First-principles data

Ag2CuAsS4 (space group I-4) / PBEsol (remark: doubtful: the gap is so narrow that the bands may be inverted) / orientationally averaged effective hole mass (harmonic average) 0.166 m0
GdCuOSe (space group P4/nmm) / HLE17 / magnetization M 1.8 μB per atom
ZnHg3Te4 (space group P-43m) / r2SCAN (remark: without LO-TO splitting) / top zone-centre optical mode 160 cm^-1
Sc2ZrN2 (space group Immm) / TM / cell volume per atom 14 Å³ per atom
AgZnVS2O2 (space group C2) / PET-OMAD-S (machine-learned potential) / polycrystalline shear wave velocity 1.704 km s⁻¹ / Debye temperature derived from elastic moduli 215.5 K
ZrTi2S3Se3 (space group P3m1) / rMS-RPBEl (remark: doubtful: it includes the strain energy of another functional's geometry) / enthalpy of formation -1.2 eV per atom
Ga2AlPSb2 (space group P3m1), (10-10) plane strained biaxially by -1% / vdW-DF3-opt2 / near-Fermi-level density of states (DOS, window half-width ≈ 0.2 eV) 0.047 states/eV per atom
Zr2InAl (space group Cmmm) / PET-OMAD-S (machine-learned potential) / K0 101 GPa
Mg2Hf2Ti (space group I4/mmm) / mBEEF / enthalpy of formation 0.0 eV per atom
Ti2Ag4Ni2B (space group I4/mmm) / PBEsol / wavenumber of the lowest-lying optical phonon at the Brillouin zone centre (negative if imaginary) -84.26 cm^-1
Sr2TiNbO6 (space group I4/m) / AM05 (remark: doubtful: it includes the strain energy of another functional's geometry) / enthalpy of formation -3.1 eV per atom
ZrSn3S5Se3 (space group R3m) / HSE12s / calculated Eg^dir 1.075 eV
La4Ni2Zn2BC (space group I4/mmm) / AM05 / near-Fermi-level density of states (DOS, window half-width ≈ 0.2 eV) 0.754 states/eV per atom
bismuth thiobromide (space group P2_1/m), (100) plane strained biaxially by +0.8% / HSE06+D3 / calculated Eg^dir 2.597 eV / elastic strain energy 0.520 meV per atom / avg. in-plane stress (+ = tension) 0.256 GPa; vs experimental value: BiSBr (Pnma): smallest direct gap 1.97 eV (nanostructure, diffuse reflectance)
RbCsI2S6 (space group Pm) / HSE06 / calculated Eg^dir 2.065 eV
hexagonal gallium mononitride / PET-OMAD-S (machine-learned potential) / Debye temperature derived from elastic moduli 602.8 K; vs experimental value: Debye temperature 600 K (wurtzite)